crystal; symmetry; system; theory; remark; result; experiment
orthorhombic HfSi₃O₈; C222, no. 21; -; SevenNet-l3i5 (machine-learned potential); -; mean atomic volume 10.1 Å³ per atom; -
wurtzite BeTe; -; -1.5% equibiaxial strain in (0001); PBEsol; without LO-TO splitting; ω_max(Γ) 519 1/cm; BeTe (F-43m): highest zone-centre phonon = 461 cm⁻¹ (film, Raman scattering)